GGA-PBEsol predicts that TaW<sub>3</sub>N<sub>4</sub> (space group P-6m2) has a bulk modulus of 393 GPa.
As measured, TiC (Fm-3m) has a Poisson's ratio of 0.19, a longitudinal speed of sound of 10.12 km/s (ceramic, ultrasonic pulse-echo), a transverse speed of sound of 6.1 km/s (ceramic, 96% dense, pulse-echo ultrasonic) and a Debye temperature of 923 K. r²SCAN predicts that B1 titanium carbide has a Poisson's ratio (Hill average) of 0.204, a longitudinal speed of sound in a polycrystal of 10.31 km/s, a transverse speed of sound in a polycrystal of 6.283 km/s and an elastic Debye temperature of 953.6 K.